Simulation summary

TiSnO4 in P21
functional: DFT (PBE)
energy of formation: -2.2 eV per atom

RhGe in P6$_{3}$mc
functional: DFT (PBEsol)
remark: doubtful: it includes the strain energy of another functional's geometry
energy of formation: 0.1 eV per atom
experiment: RhGe (Pnma): formation enthalpy -110 kJ/mol, or -0.59 eV per atom (by direct synthesis calorimetry)

Ga$_{3}$In$_{2}$P$_{3}$As$_{2}$ in Cm
functional: DFT-LDA
remark: doubtful: it includes the strain energy of another functional's geometry
energy of formation: -0.3 eV per atom

Co$_{6}$NbGe$_{3}$Si$_{3}$ in P6mm
functional: DFT (PBE)
remark: doubtful: it includes the strain energy of another functional's geometry
energy of formation: -0.3 eV per atom

Cd2Ta2O7 in Fd-3m
functional: WC
energy of formation: -2.4 eV per atom

SiGe7 in P3m1
functional: DFT (PBE)
energy of formation: 0.0 eV per atom

InAl$_{5}$N$_{6}$ in C2/m
functional: DFT (PBEsol)
energy of formation: -1.0 eV per atom

MoVTi$_{2}$N$_{4}$ in Cm
functional: PET-MAD-S 1.6 (machine-learned potential)
energy of formation: -1.4 eV per atom

In2SiGeO7 in Cm
functional: DFT (PBEsol)
energy of formation: -2.0 eV per atom

AlGa$_{2}$InP$_{4}$ in Cm
functional: DFT (PBEsol)
energy of formation: -0.4 eV per atom

orthorhombic CaBr$_{2}$
functional: DFT (r2SCAN)
remark: doubtful: it includes the strain energy of another functional's geometry
energy of formation: -2.4 eV per atom
experiment: formation enthalpy -682.8 kJ/mol, or -2.359 eV/atom

Ca$_{2}$SbPO$_{6}$ in Fm$\bar{3}$m
functional: DFT (PBE)
energy of formation: -2.0 eV per atom